| Formula | Symmetry | Case | Functional | Remark | Result | experiment |
|---|---|---|---|---|---|---|
| MnSnF6 | P-1 | Fe substituting for Mn, 1 in 4 | r2SCAN+rVV10 | doubtful: it relaxed to a cell whose proportions differ from the given one's by over 8% | net μ_spin per cell 1 μ_B; highest spin magnetic moment among all atomic sites 4.416 μ_B | - |
| TiAl3-type VPt3 | - | Cu_V center, substituted fraction x = 1/8 | DFT-PBEsol | - | substitution energy 1.49 eV | - |
| Pb6Se5Te | C2/m | neutral Se-on-Pb antisite (site 1 of 2), 36-atom cell, from the pure elements | DFT-HSE06 | doubtful: it includes the strain energy of another functional's geometry | formation enthalpy 2.73 eV | - |
| intermetallic Ag7In3 | P-1, #2 | neutral Va_Ag center (site 4 of 4), supercell of 30 atoms | DFT-HSE06 | - | average DOS within approximately ±0.4 eV of the Fermi level 0.258 states/eV per atom | - |
| Cs2Hg3I8 (cesium mercury iodide) | Cm, #8 | neutral Va_I center (site 2 of 5), pure-element reservoirs, 26-atom supercell | DFT (LDA) | doubtful: it includes the strain energy of another functional's geometry | formation enthalpy 2.21 eV | - |
| BaMnAl3 | Pm-3m | - | DFT-r2SCAN | - | Poisson's ratio (Hill) 0.209; speed of sound (longitudinal, polycrystalline) 5.738 km s⁻¹; transverse elastic wave velocity in the polycrystal 3.482 km s⁻¹; θD^el 411.8 K | - |
| intermetallic Fe3Pd13 | Amm2, #38 | neutral Va_Pd center (site 5 of 7), Pd-rich environment, 32 atoms per supercell | DFT-r2SCAN | - | formation enthalpy 1.49 eV | - |
| Sr2H2BrI | P4mm | Te substituting for I, 1 in 8 | MGGAC | doubtful: differences from other cells or methods may come from unequal k-meshes, smearings or other settings | highest spin magnetic moment among all atomic sites 0.412 μ_B | - |
| InBiO2 (indium bismuth oxide) | R-3m, #166 | - | DFT (LDA) | - | average DOS within approximately ±0.4 eV of the Fermi level 0.134 states/eV per atom | - |
| tetragonal lanthanum vanadate | I41/amd, #141 | Au_V center, substituted fraction x = 1/6 | DFT-r2SCAN | doubtful | calculated maximum gap around the Fermi energy 1.211 eV | undoped LaVO4 (monoclinic monazite, P21/c): band gap 3.4 eV (powder, 300 K, diffuse reflectance) |
| aluminum monoxycarbide | I-42d, #122 | (110) slab, 7.8 Å slab | DFT-PBEsol | - | γ_surf 2.01 J m-2 | - |
| Li2CaI4 (lithium calcium iodide) | C2/m, #12 | (010) slab, 11.4 Å slab | DFT-PBEsol | - | electron affinity 2.67 eV | - |
| Zr6MoWN12 (zirconium molybdenum tungsten nitride) | Cm, #8 | - | DFT-PBEsol | - | average volume per atom 12.2 A^3/atom | - |
| Nb6Ta3Mo2Ti | Immm | - | MACE-MPA-0 (machine-learned potential) | - | transverse elastic wave velocity in the polycrystal 1.559 km s⁻¹; θD^el 202.9 K | - |
| W3MoSi8 | Cmmm | Al substituting for Si (next to 1 Mo, 5 Si and 4 W), 1 in 16 | DFT-r2SCAN | - | average DOS within approximately ±0.4 eV of the Fermi level 0.184 states/eV per atom | - |
| L12 TiRh3 | - | - | DFT-r2SCAN | - | lattice constant a 3.820 Å; density 10.62 g/cc; average distance from each atom to its closest neighbor 2.701 Å; shortest interatomic distance d_min 2.701 Å | a = 3.823 Å (73 to 80 at% Rh, annealed 1500 C), density 10.51 g/cm³ |